We ran r²SCAN+U on Hf1 O5 Ti2 (Cc, No. 9) and found that its volume is 11.2 Å³/atom. We ran r²SCAN+rVV10 on Tl4SnS4 (P2/m) and found that its ρ_calc is 7.04 g/cm³, its decomposition energy (negative if stable) is 79 meV/atom and its E_coh is 3.23 eV/atom. Experimentally, Tl4SnS4 (monoclinic, P21/c) has a density of 6.91 g/cm³ (calculated from lattice parameters, X-ray). We ran r²SCAN on Cu4 Er1 Ge4 Y3 (P6_3mc, No. 186) (remark: 4f levels left out) and found that its calculated E_gap is 0.00 eV. When InRhVO6 (Pmmn) is calculated with PET-OMat, harmonic, on a structure that the potential relaxed and DFT didn't, the wavenumber of the lowest-lying q = 0 optical phonon computed with an ML potential (negative for an unstable mode) is 34 cm⁻¹, the MLIP highest zone-center phonon frequency without the non-analytical correction is 951 cm⁻¹, the minimum phonon frequency over cell-doubling q-points with a machine-learned interatomic potential (negative values denote imaginary frequencies) is 17 cm⁻¹, the largest imaginary phonon frequency from a machine-learning potential (given as negative, 0 if none) is 0 cm⁻¹, the MLIP maximum phonon frequency is 951 cm⁻¹ and the first moment of the normalised phonon DOS from a machine-learned potential is 380 cm⁻¹. We ran r²SCAN+U on Ni2 O5 Zr1 (Pbam, No. 55) and found that its volume is 9.9 Å³/atom. We ran r²SCAN+rVV10 on Fe1 La2 Te4 (P-1, No. 2) and found that its ρ_calc is 6.06 g/cm³, its decomposition energy (negative if stable) is 94 meV/atom and its E_coh is 4.66 eV/atom. We ran r²SCAN on O8 P2 Zn3 (Cmce, No. 64) and found that its volume is 11.2 Å³/atom. In experiments on O8 P2 Zn3 (C2/c), the volume is 12.80 Å³/atom (diffraction). We ran GGA-PBEsol on the Cs1 F1 Mo1 O3(201) surface (P-42_1m, No. 113) and found that its specific surface energy is 0.28 J m-2.